{"formula": "NiSb2Te4", "case": "isolated sheet, +1% equibiaxial in-plane strain", "xc": "DFT-PBE", "mean distance to the nearest neighbour [Å]": 2.874, "height between the outermost atoms [Å]": 10.40, "shortest distance from Sb to its first shell of neighbours [Å]": 2.983, "longest distance from Sb to its first shell of neighbours [Å]": 3.212}
{"formula": "molybdenum disulphide (MoS2)", "case": "isolated sheet, +0.5% in-plane uniaxial strain perpendicular to the shortest lattice vector", "xc": "DFT-PBE", "ionization potential [eV]": 5.9}
{"formula": "AlIn2GaSe6", "sg": "R3", "xc": "DFT-PBEsol", "volume [Å³/atom]": 23}
{"formula": "PbSiGe2", "sg": "R3m", "xc": "LAK", "density of states within about 0.2 eV of the Fermi level [states/eV per atom]": 0.095}
{"formula": "NbReS4", "sg": "P-6m2", "xc": "DFT-r2SCAN", "density of states within about 0.2 eV of the Fermi level [states/eV per atom]": 0.558, "spin polarisation near the Fermi level [%]": 19.95, "largest spin moment on one atom [μB]": 0.520}
{"formula": "magnesium silicon nitride (MgSiN2)", "sg": "R3m", "case": "biaxial ε∥ = +1.5%, (0001) plane", "observed": "MgSiN2 (Pna21): smallest direct gap = 6.35 eV (film, optical transmittance)", "xc": "HSE06@PBE", "calculated smallest direct gap [eV]": 2.659}
{"formula": "RbCuTe", "sg": "P4/nmm", "case": "biaxial ε∥ = -0.5%, (001) plane", "xc": "PET-OMAD-S (machine-learned potential)", "volume [Å³/atom]": 28}
{"formula": "ZrSi2N4", "sg": "Cc", "xc": "GLLB-SC", "calculated smallest direct gap [eV]": 3.830}
{"formula": "CuGaBTe4", "sg": "I-4", "xc": "r2SCAN+D3(BJ)", "remark": "doubtful: it includes the strain energy of another functional's geometry", "formation energy [eV/atom]": -0.1}
{"formula": "tetragonal perovskite PTO", "case": "uniaxially strained by +1.6% along [001]", "xc": "DFT-PBE", "energy relative to the unstrained cell [meV/atom]": 0.122, "uniaxial stress, positive in tension [GPa]": 0.468}
{"formula": "Mg2Br3I", "sg": "P3m1", "xc": "vdW-DF-cx", "volume [Å³/atom]": 29}
{"formula": "ScGaAl2N4", "sg": "P-42m", "case": "P = 10 GPa", "xc": "DFT-PBEsol", "remark": "without LO-TO splitting", "highest zone-center phonon [cm-1]": 735}
{"formula": "NbCo2Pt", "sg": "P4/mmm", "case": "uniaxially strained by +2% along [110]", "xc": "DFT-r2SCAN", "calculated band gap [eV]": 0.0}
{"formula": "WMo3O12", "sg": "Pm", "xc": "DFT-PBEsol", "electron effective mass [m_e]": 0.85}
{"formula": "SrPbGe2O6", "sg": "P4/mmm", "case": "+2.25% uniaxial strain along [001]", "xc": "DFT-PBEsol", "lattice constant a [Å]": 5.368, "lattice constant c [Å]": 3.910, "density [g/cm³]": 7.899, "mean distance to the nearest neighbour [Å]": 2.067, "shortest distance from Sr to its first shell of neighbours [Å]": 2.684, "longest distance from Sr to its first shell of neighbours [Å]": 2.705}
{"formula": "ScZrTaV", "sg": "Pmm2", "xc": "DFT-PBE", "volume [Å³/atom]": 19}
{"formula": "NaHMn2O5", "sg": "Cm", "xc": "DFT-PBE", "remark": "not the ground state", "formation energy [eV/atom]": -1.5}
{"formula": "InAl3N4", "sg": "P3m1", "case": "P = 6 GPa", "xc": "DFT-PBEsol", "volume [Å³/atom]": 11}
{"formula": "TaGeSi", "sg": "Fdd2", "case": "uniaxially strained by +1.5% along [100]", "xc": "PET-OMat-S (machine-learned potential)", "energy relative to the unstrained cell [meV/atom]": 2.396, "uniaxial stress, positive in tension [GPa]": 3.253}
{"formula": "MgO", "sg": "Fm-3m", "observed": "a = 4.21 Å (NaCl type, 273 K, regression of lattice parameter data, value at 0 C), density = 3.6 g/cm³ (periclase, specific gravity)", "xc": "DFT-PBE", "lattice constant a [Å]": 4.254, "density [g/cm³]": 3.479, "mean distance to the nearest neighbour [Å]": 2.127, "shortest distance from Mg to its first shell of neighbours [Å]": 2.127, "longest distance from Mg to its first shell of neighbours [Å]": 2.127}
{"formula": "4H-Ge", "sg": "P63/mmc", "case": "+3.6% shear strain between [1-100] and [11-20]", "xc": "Tersoff (force field)", "energy relative to the unstrained cell [meV/atom]": 5.337, "shear stress [GPa]": 2.080}
{"formula": "hexagonal boron nitride", "case": "(0001) in-plane biaxial strain of +2%, no out-of-plane cell relaxation", "observed": "unstrained BN (hexagonal, P63/mmc): band gap = 6.0 eV", "xc": "non-SCC DFTB+LJ (tight binding)", "calculated band gap [eV]": 3.3}
{"formula": "InGaS2", "sg": "P63mc", "case": "+3% biaxial strain in the (0001) plane", "xc": "r2SCAN+D3(BJ)", "electron effective mass [m_e]": 0.17}
{"formula": "ZrGe2N4", "sg": "R3m", "case": "+1.5% uniaxial strain along [0001]", "xc": "WC", "electron effective mass [m_e]": 0.13}